zinc-blende ZnSe, -2.4% equibiaxial strain in (001), other strain components zero by SevenNet-0 (machine-learned potential) => strain-induced change in total energy 11.35 meV per atom, half-trace of the in-plane stress tensor (compression negative) -3.379 GPa
AlB2-type scandium diboride (space group P6/mmm), (10-10)-plane biaxial strain: +0.8% by r²SCAN => cell volume per atom 10.2 A^3/atom [experiment: unstrained ScB2 (P6/mmm): volume = 10.08 Å³/atom (diffraction)]